ZrPtS₄ (P2/c), at 2 GPa by HSE06@PBE => theoretical minimum vertical band gap 1.266 eV
PbSrTa₂O₆ (P4/mmm), +0.75% biaxial strain in the (110) plane by PET-OMAD-S (machine-learned potential) => strain energy 1.228 meV/atom, average in-plane stress (tensile positive) 1.929 GPa
Ta₆PtAl (Pm3̄) by PET-OMAD-S (machine-learned potential) => speed of sound (longitudinal, polycrystalline) 4.399 km s⁻¹, polycrystalline shear wave velocity 2.326 km s⁻¹, Debye temperature derived from elastic moduli 301.5 K
double perovskite Ba2ScNbO6 (Fm-3m) by WC => theoretical minimum vertical band gap 2.652 eV
Li₄EuPr₂Si₄ (Immm) by PBE+U (remark: 4f levels left out) => theoretical gap between occupied and unoccupied bands at the sampled k-points (may overestimate the band gap, reported as 0 below 0.1 eV) 0.00 eV
CsTlTiF₆ (P3m1), -1% uniaxial strain along [11-20] by PET-OMat-S (machine-learned potential) => V/N 20.0 Å³/atom
ordered Sc₀.₅In₀.₂₅Al₀.₂₅N (Pmmm), at 5 GPa by PBEsol (remark: doubtful) => static dielectric constant κ 74.6
AuBiS₂ (P3m1) by rev-vdW-DF2 => D(E) averaged from about 0.2 eV below to about 0.2 eV above EF 0.274 states/eV per atom, average Fermi velocity 4.979 10⁵ m/s
CsBr (P6₃/mmc) by PBE => theoretical minimum vertical band gap 4.049 eV [measured: CsBr (CsCl type, Pm-3m): band gap = 7.3 eV (mostly low-temperature values)]
Fe₅Co₄Pd (P4/mmm) by PBE => net magnetization 2.12 μ_B/atom
ordered Zr₀.₅Ti₀.₅C (P4/mmm) by PW91 => D(E) averaged from about 0.2 eV below to about 0.2 eV above EF 0.155 states/eV per atom, average Fermi velocity 4.828 10⁵ m/s
B2 MnHg, +3% biaxial strain in the (111) plane by PBE => net magnetization 0.00 μ_B/atom
CsBi (P2₁/c), +6.75% shear strain between [001] and [010] by r²SCAN => me* 0.56 m0
ordered Cd₀.₇₅Hg₀.₂₅S₀.₂₅Te₀.₇₅ (Pm) by Stillinger-Weber (force field) => bulk modulus 47 GPa
CuGaSSe (Cc) by HSE06+D3(BJ)-ATM => theoretical minimum vertical band gap 1.529 eV [measured: CuGaSSe (I-42d): optical gap = 1.92 eV (temperature not clearly stated, probably 77 K, absorption)]
Fe₂Co₄PbSi (R3̄m) by LDA (remark: doubtful: it includes the strain energy of another functional's geometry) => formation energy from the elements -0.01 eV atom⁻¹
tetragonal scheelite BiVO₄, +1.5% uniaxial strain along [110], other dimensions held by PBEsol => average nearest-neighbor distance ⟨dNN⟩ 1.847 Å, distance from bismuth to the closest atom in its first coordination shell 2.429 Å, distance from bismuth to the furthest atom in its first coordination sphere 2.478 Å
Bi2RuScO6 (R3) by MACE-MPA-0 (machine-learned potential) => lowest zone-center optical phonon frequency (negative if imaginary) 63.11 1/cm
BaCaRuO₄ (I4mm), -3% biaxial strain in the (001) plane, other dimensions held by PBEsol => D(E) averaged from about 0.2 eV below to about 0.2 eV above EF 0.421 states/eV per atom, strain energy 34.07 meV/atom, average in-plane stress (tensile positive) -14.53 GPa
spinel Co₃O₄ by PBE (remark: not the ground state) => cell parameter a 8.101 Å, density ρ 6.018 g cm⁻³, average nearest-neighbor distance ⟨dNN⟩ 1.928 Å [measured: a = 8.083 Å (spinel), density = 6 g/cm³]
LuFePt (Imma) by PBE => V/N 17.1 Å³/atom
CaSeO4 (Cmcm) by HSE06@PBE => theoretical energy band gap 5.95 eV
Cu2NiBi (Fm-3m) by SevenNet-l3i5 (machine-learned potential) => lowest zone-center optical phonon frequency (negative if imaginary) 64.65 1/cm
CuAu-ordered Ga₀.₅Al₀.₅N (P4̄m2) by GW (G0W0 from PBE) => theoretical energy band gap 4.09 eV
BaSrTi2O6 (R3m) by PBEsol => formation energy from the elements -3.24 eV atom⁻¹
Pb₃ZrTi₂O₉ (Cmmm), at 1.5 GPa by r²SCAN => theoretical energy band gap 2.46 eV
Pb₂CdI₆ (P3m1) by SevenNet-l3i5+D3(BJ) (machine-learned potential) (remark: without LO-TO splitting) => top zone-centre optical mode 129 1/cm
Hf2Zr3VN6 (P3m1) by PET-OMAD-S (machine-learned potential) => V/N 11.0 Å³/atom
TaNb₂VC₂ (Cm), +3.6% uniaxial strain along [100], other dimensions held by SCAN => D(E) averaged from about 0.2 eV below to about 0.2 eV above EF 0.301 states/eV per atom
La3Sc (Imm2), -2.4% uniaxial strain along [010] by PBEsol => average Fermi velocity 2.182 10⁵ m/s, strain energy 2.982 meV/atom, uniaxial tensile stress (negative in compression) -1.200 GPa
Ge₂SnTiO₆ (P4/mmm) by PBE => theoretical energy band gap 1.45 eV
WSSe (P-3m1), +1.5% uniaxial strain along [11-20], other dimensions held by B3LYP => theoretical energy band gap 1.71 eV [measured: WSSe (P3m1): optical gap = 1.89 eV (film, 1 layer, 4 K, reflectance contrast and photoluminescence)]